Crystal; Symmetry; Case; Functional; Remark; V/N [Å³ per atom]; observed
NiAs-type PtSn; No. 194; under uniaxial strain of -2% in the [11-20] direction; optB88-vdW; -; 21; unstrained PtSn (P63/mmc): volume 19.78 Å³/atom (diffraction)
monoclinic GeO₆SiZr; No. 3; -; MACE-MPA-0 (machine-learned potential); -; 19; -
HfSSe; P63mc; -; PBE+D3(BJ); -; 23; -
hexagonal HfN; No. 194; -; DFT (PBE); doubtful; 12; HfN (Fm-3m): volume 11.53 Å³/atom (diffraction)
MgFe3Ge2O8; C2/m; -; PBE+U; -; 12; -
orthorhombic CGeSiSn; No. 25; -; DFT (PBEsol); -; 18; -
trigonal ordered MgBr₁.₅I₀.₅; No. 156; pressurized to 3 GPa; vdW-DF-cx; -; 26; -
tetragonal ordered Sc₀.₆Ga₀.₄N; No. 139; under biaxial strain of -2.4% in the (001) plane; DFT (PBE); -; 11; -
PbBi2Te4; I-4m2; at 6 GPa; DFT-LDA; -; 31; -
Sr2RuNbO6; I4/m; -1.5% biaxial strain in the (001) plane; SevenNet-l3i5 (machine-learned potential); -; 13; -
cubic OSSn; No. 198; under uniaxial strain of +2% in the [110] direction; DFT (PBE); -; 16; -
hexagonal Al₂As₃Cr₆GaMg; No. 187; under biaxial strain of +1% in the (0001) plane; DFT (PBE); -; 14; -
rhombohedral ordered Hf₀.₅Zr₀.₅O₂; No. 166; -; DFT (PBEsol); -; 11; -
TiTa3NbC5; Imm2; -0.75% uniaxial strain along [001]; PET-OMAD-S (machine-learned potential); -; 11; -
RhTe2; Pa-3; -; DFT (PBEsol); -; 22; volume 22.27 Å³/atom (diffraction)
ScLuO3; P3m1; +0.8% biaxial strain in the (0001) plane; DFT (PBEsol); -; 12; -